Calculated properties

compound; symmetry; measured; theory; bulk modulus B [GPa]
Sc3MnGa3Ge2; P-62m; -; r²SCAN; 95
Cu₃Te₄; C2/m; -; r2SCAN+rVV10; 30
FeNaAs; P4/nmm; bulk modulus 52.3 GPa (powder, synchrotron X-ray diffraction below 2.1 GPa); r²SCAN; 47
Au₄AgCu; C2/m; -; r²SCAN; 144
Ga₂NiCoY; I4̄m2; -; r²SCAN; 110
C₁₀H₈Br₂HgN₂S₂; C2/c; -; r2SCAN+rVV10; 11
Bi₁₂Ni₄Ca; Im3̄; -; r2SCAN+rVV10; 71
In₂Ba₃O₄S₂; I4/mmm; -; r²SCAN; 74
trirutile Ta₂NiO₆; -; -; r2SCAN+U; 210
CoMoP; Pnma; -; r²SCAN; 265
PtNiGeO₆; P3̄1c; -; r2SCAN+U; 165
Ti6Ni5Ga; P-1; -; r²SCAN; 156
Zn₄ScY₃; R3̄m; -; r²SCAN; 68
Cr₂NiBaO₈; R3̄; -; r2SCAN+U; 56
Re₂Nd; P6₃/mmc; -; r²SCAN; 195
In₃Pt₂Ti₃; P6̄2m; -; r²SCAN; 134
Ga₆Mg₆Ca; Immm; -; r²SCAN; 52
ZrHf₂Sc; Imm2; -; r²SCAN; 93
GaZnAgPd; F4̄3m; -; r²SCAN; 132
GaPt₆Ba₂Ge; R3̄m; -; r²SCAN; 113
Sm₂O₂Se; P3̄m1; -; r²SCAN; 114
Zn₂Zr₂Sc; Cmcm; -; r²SCAN; 95
Sc2NiPtSb2; Pm; -; r²SCAN; 117
Bi₂Ni₄Hf₃Sb₂; I4̄2m; -; r²SCAN; 114
Co₂NbYSb₂; Pmn2₁; -; r²SCAN; 124
AlZnCuCa; R3m; -; r²SCAN; 58
SnCaBa; Pnma; -; r²SCAN; 30
Sc2Pt4GaSn; Amm2; -; r²SCAN; 149
YSc5In3; P63/mcm; -; r²SCAN; 67
Al₂ZnAu₄Cu; R3̄m; -; r²SCAN; 146
half-Heusler RhHfAs; -; -; r²SCAN; 165
Bi₂TeSe₂; Immm; -; r2SCAN+rVV10; 29